{"formula": "YCrS3", "sg": "Pnma", "xc": "hybrid DFT (HSE06)", "calculated band gap [eV]": 1.15}
{"formula": "indium(II) telluride", "sg": "R-3m", "experimental value": "InTe (I4/mcm): band gap 0.22 eV (polycrystal, optical absorption)", "xc": "hybrid DFT (HSE06)", "calculated band gap [eV]": 1.21}